Computed values

HgZnS2 (P6_3mc, No. 186)
functional: GGA-PBEsol
bulk modulus B: 67 GPa

MnS2 (R-3m, No. 166)
functional: DFT-LDA
remark: doubtful: it includes the strain energy of another functional's geometry
formation energy per atom: -0.64 eV atom⁻¹
expt.: MnS2 (hauerite, Pa-3): formation enthalpy = -223.8 kJ/mol (298 K)

Pb2CGe (R3m)
functional: r²SCAN
density of electronic states g(E) within roughly 0.2 eV on either side of the Fermi level: 0.233 states/eV per atom
average vF: 5.837 10⁵ m/s

FePtPdNi (P2/m, No. 10), ε_[100] = +1.5%, uniaxial
functional: GGA-PBEsol
volume per atom: 13.2 Å^3/atom

WO3 (Pm-3m, No. 221)
functional: r²SCAN
Poisson's ratio (Voigt–Reuss–Hill average): 0.272
aggregate compressional wave velocity VP: 7.909 km s⁻¹
shear sound speed (polycrystalline): 4.428 km s⁻¹
θD from elastic constants: 613.5 K
expt.: WO3 (phase not stated): Debye temperature = 380 K (1 to 55 K, calorimetric, heat capacity)

Ge3Si (P-4m2), +2% uniaxial strain along [001]
functional: r²SCAN
lowest zone-center optical phonon frequency (negative if imaginary): 96.36 1/cm

Ag2H2PCl (Amm2, No. 38), at 6 GPa
functional: DFT-LDA
volume per atom: 12.5 Å^3/atom

SnSi2O6 (C2, No. 5), at 16 GPa
functional: DFT-LDA
volume per atom: 9.8 Å^3/atom

WZ InAs
functional: HSE
calculated minimum direct band gap: 0.539 eV
expt.: InAs (wurtzite, P63mc): band gap = 0.48 eV (nanostructure, 10 K, polarized photocurrent spectroscopy)

SrMnO3 (Pm-3m, No. 221)
functional: BLYP
remark: not the ground state
volume per atom: 11.8 Å^3/atom
expt.: SrMnO3 (P63/mmc): volume = 11.64 Å³/atom (diffraction)

ZrS2 (P-3m1, No. 164), -1.5% (0001) biaxial strain
functional: GGA-PBEsol
orientationally averaged electronic relative permittivity εr,∞: 11.29
expt.: unstrained ZrS2 (P-3m1): electronic permittivity = 9.23 (in the basal plane, infrared reflectivity)

HfSi5C4Ge2 (Pmm2, No. 25)
functional: PET-OMat-S (machine-learned potential)
formation energy per atom: 0.13 eV atom⁻¹

HfNb (C2/m, No. 12)
functional: GGA-PBE
calculated band gap: 0.00 eV
expt.: HfNb (phase not stated): band gap = 0 eV (a metal, no gap)

hexagonal LiO (P63/mmc), +0.5% uniaxial strain along [11-20]
functional: GGA-PBEsol
lattice constant a: 3.125 Å
length of lattice vector c: 7.557 Å
calculated density: 2.376 g cm⁻³
average nearest-neighbor distance: 1.786 Å
d_min(O–first shell): 1.531 Å
first-shell O bond distance (max.): 1.531 Å
expt.: unstrained LiO (P63/mmc): a = 3.142, c = 7.65 Å (experimental geometry quoted from Föppl), density = 2.3 g/cm³

MgCdZn2S4 (P3m1, No. 156), -2% (0001) biaxial strain
functional: r²SCAN
volume per atom: 21.2 Å^3/atom

c-ZrO2, at 16 GPa
functional: rigid-ion Morse (force field)
volume per atom: 10.5 Å^3/atom
expt.: ZrO2 (Fm-3m) at ambient pressure: volume = 10.99 Å³/atom (diffraction)

vacancy-ordered double perovskite Rb2TiCl6 (Fm-3m)
functional: HSE
calculated minimum direct band gap: 3.554 eV

MoS2, two-dimensional crystal, uniaxial ΔL/L0 = +1.6% along the in-plane direction orthogonal to a shortest lattice vector
functional: GGA-PBE
lowest zone-center optical phonon frequency (negative if imaginary): 272.7 1/cm

BiNbO4 (Cmmm, No. 65)
functional: GGA-PBEsol
lattice constant a: 7.172 Å
cell parameter along the b axis: 7.265 Å
length of lattice vector c: 3.215 Å
calculated density: 7.253 g cm⁻³
average nearest-neighbor distance: 2.032 Å
expt.: BiNbO4 (phase not stated): density = 7.297 g/cm³ (from XRD lattice parameters)

TaPtAl2 (I4/mmm, No. 139)
functional: r²SCAN
remark: doubtful: it includes the strain energy of another functional's geometry
formation energy per atom: -0.32 eV atom⁻¹

VSnS4 (Cmmm, No. 65)
functional: GGA-PBEsol
volume per atom: 20.2 Å^3/atom

Ge2SbAlSe5 (P3m1, No. 156), +1.6% (0001) biaxial strain
functional: rev-vdW-DF2
lattice constant a: 3.972 Å
length of lattice vector c: 15.66 Å
calculated density: 5.347 g cm⁻³
average nearest-neighbor distance: 2.730 Å
d_min(Ge–first shell): 2.763 Å
first-shell Ge bond distance (max.): 2.874 Å

face-centered cubic Cd
functional: r²SCAN
remark: doubtful
average vF: 15.03 10⁵ m/s

WMoO6 (Cmmm, No. 65)
functional: GGA-PBE
calculated minimum direct band gap: 0.278 eV